At the HSE06 hybrid DFT level, germanium incorporated on the titanium sublattice in L21 TiCu2Al (1 out of 8) shows a density of states within about 0.4 eV of the Fermi level of 0.267 states/eV per atom.

According to MS-PBEl, Sb substituting for S (site 1 of 7) in Mo2V2S7Se (space group P1) (1 in 14) has a density of states within about 0.4 eV of the Fermi level of 0.497 states/eV per atom.

At the HSE06 hybrid DFT level, nickel incorporated on the iron sublattice in cubic BaFeO3 (1 out of 7) (remark: doubtful: the cells may differ in a second way, such as a distortion that only some of them made, so their differences needn't come from the stated change) shows a density of states within about 0.4 eV of the Fermi level of 0.072 states/eV per atom, a spin polarisation near the Fermi level of 97.76 % and a largest spin moment on one atom of 3.313 μB.

According to DFT-LDA, arsenic incorporated on the phosphorus sublattice (site 1 of 2) in La5P4S (space group C2/m) (1 out of 12) has a density of states within about 0.4 eV of the Fermi level of 0.218 states/eV per atom.

At the r2SCAN meta-GGA level, zinc incorporated on the platinum sublattice (next to 6 Y) in Y6Pt13Ga4 (space group Im-3m) (1 out of 26) shows a density of states within about 0.4 eV of the Fermi level of 0.388 states/eV per atom.

According to DFT-LDA, In8GaSn6 (space group R-3) has a density of states within about 0.4 eV of the Fermi level of 0.454 states/eV per atom.

At the DFT (PBEsol) level, a neutral O vacancy (next to 1 Ta) in Ba2TaO4 (space group I4/mmm) (35-atom cell) shows a density of states within about 0.4 eV of the Fermi level of 0.350 states/eV per atom.

At the BEEF-vdW level, MnPt8 (space group I4/mmm) shows a density of states within about 0.4 eV of the Fermi level of 1.156 states/eV per atom, a spin polarisation near the Fermi level of 18.77 % and a largest spin moment on one atom of 3.762 μB.

According to r2SCAN meta-GGA, aluminum incorporated on the cobalt sublattice in HfCo2Ga (space group P4/mmm) (1 out of 16) (remark: doubtful: the average over energy may be far from the value at the Fermi level itself, and can even change the other way) has a density of states within about 0.4 eV of the Fermi level of 0.613 states/eV per atom.

At the r2SCAN+rVV10 level, Ag3Cu2 (space group R-3m) shows a density of states within about 0.4 eV of the Fermi level of 0.271 states/eV per atom.

At the DFT (PBEsol) level, cesium incorporated on the barium sublattice in BaMgAg2In (space group I-4m2) (1 out of 5) shows a density of states within about 0.4 eV of the Fermi level of 0.551 states/eV per atom.

At the rVV10 level, WTiMo2Se7S (space group P1) (widely separated impurity pair) shows a density of states within about 0.4 eV of the Fermi level of 0.406 states/eV per atom.

According to DFT (PBEsol), neutral nitrogen in an interstitial position in YCu3Al2 (space group P6/mmm) (36-atom supercell) has a density of states within about 0.4 eV of the Fermi level of 0.419 states/eV per atom.

According to DFT (PBEsol), Sc2FeAu (space group P4/mmm) has a density of states within about 0.4 eV of the Fermi level of 0.600 states/eV per atom.

According to DFT (PBEsol), caesium arsenide (Cs3As) (space group P63cm) has a density of states within about 0.4 eV of the Fermi level of 0.664 states/eV per atom.

At the r2SCAN+D3(BJ) level, nickel incorporated on the tantalum sublattice (site 2 of 2) in 6R-tantalum(IV) sulfide (space group R3m) (1 out of 8) shows a density of states within about 0.4 eV of the Fermi level of 0.387 states/eV per atom.

At the rev-vdW-DF2 level, Ta2Si (space group Pnma) shows a density of states within about 0.4 eV of the Fermi level of 0.364 states/eV per atom.

At the vdW-DF3-opt2 level, a neutral C vacancy (site 1 of 5) in Si7C5 (space group Pm) (48-atom cell) shows a density of states within about 0.4 eV of the Fermi level of 0.187 states/eV per atom.

According to r2SCAN-L, antimony incorporated on the germanium sublattice in Mg3Sc3CuGe2 (space group P31m) (1 out of 6) has a density of states within about 0.4 eV of the Fermi level of 0.539 states/eV per atom.

At the HSE06 hybrid DFT level, zirconium incorporated on the gadolinium sublattice in GdIr2 (space group Fd-3m) (1 out of 8) shows a density of states within about 0.4 eV of the Fermi level of 0.525 states/eV per atom, a spin polarisation near the Fermi level of 8.41 %, a net spin moment of the cell of 49.6 μB and a largest spin moment on one atom of 7.161 μB.

According to r2SCAN meta-GGA, Ba2TiNbO6 (space group Fm-3m) has a density of states within about 0.4 eV of the Fermi level of 0.228 states/eV per atom.

According to r2SCAN meta-GGA, bismuth incorporated on the tellurium sublattice (site 3 of 3) in HfZr2Se3Te3 (space group P3m1) (1 out of 12) has a density of states within about 0.4 eV of the Fermi level of 0.244 states/eV per atom.

At the r2SCAN+rVV10 level, a neutral Mn vacancy (14-fold site) in Mn4C (space group Pm-3m) (40-atom cell) shows a density of states within about 0.4 eV of the Fermi level of 0.726 states/eV per atom, a spin polarisation near the Fermi level of -29.55 %, a net spin moment of the cell of 97.09 μB and a largest spin moment on one atom of 4.128 μB.

At the DFT (PBEsol) level, neutral antisite tellurium on the scandium sublattice (next to 6 Sb) in Sc3Sb2Te (space group P63/mmc) (48-atom supercell) shows a density of states within about 0.4 eV of the Fermi level of 0.497 states/eV per atom.

At the DFT (PBEsol) level, palladium incorporated on the copper sublattice (site 1 of 2) in AgCu6In (space group P-6m2) (1 out of 18) shows a density of states within about 0.4 eV of the Fermi level of 0.283 states/eV per atom.

According to DFT (PBEsol), nickel incorporated on the gold sublattice in MnPd9Au2 (space group P4/mmm) (1 out of 8) has a density of states within about 0.4 eV of the Fermi level of 1.195 states/eV per atom, a spin polarisation near the Fermi level of 0.03 %, a net spin moment of the cell of 22.27 μB and a largest spin moment on one atom of 3.928 μB.

According to optPBE-vdW, neutral antisite silicon on the tungsten sublattice (15-fold site) in W9NiSi6 (space group C2) (32-atom supercell) has a density of states within about 0.4 eV of the Fermi level of 0.503 states/eV per atom.

According to r2SCAN+SOC, Ca2Pd2Cu (space group Immm) has a density of states within about 0.4 eV of the Fermi level of 0.340 states/eV per atom.

At the HSE06 hybrid DFT level, CoPt3 (space group Pmmm) shows a density of states within about 0.4 eV of the Fermi level of 0.556 states/eV per atom, a spin polarisation near the Fermi level of -20.97 %, a shear modulus (Hill average) of 78.48 GPa, a Young's modulus (Hill average) of 210.9 GPa, a largest spin moment on one atom of 2.500 μB and a Poisson's ratio (Hill average) of 0.344. In experiments on CoPt3 (Pm-3m), the ordered moment is 1.64 μB (for Co, polarized neutron diffraction).

According to HISS, the neutral nickel vacancy in MoPtNi4 (space group F-43m) (24-atom supercell) has a density of states within about 0.4 eV of the Fermi level of 0.410 states/eV per atom.

At the r2SCAN meta-GGA level, indium incorporated on the silicon sublattice in SrPt3Si2 (space group P6/mmm) (1 out of 12) shows a density of states within about 0.4 eV of the Fermi level of 0.457 states/eV per atom.

At the r2SCAN meta-GGA level, ZrSc2Sn (space group P4/mmm) shows a density of states within about 0.4 eV of the Fermi level of 1.274 states/eV per atom, a shear modulus (Hill average) of 38.36 GPa, a Young's modulus (Hill average) of 99.24 GPa, an energy of mixing from Sc3Sn and Zr3Sn in the Pm-3m structure of 10.52 meV/atom, a Poisson's ratio (Hill average) of 0.293 and a longitudinal speed of sound in a polycrystal of 4.871 km/s.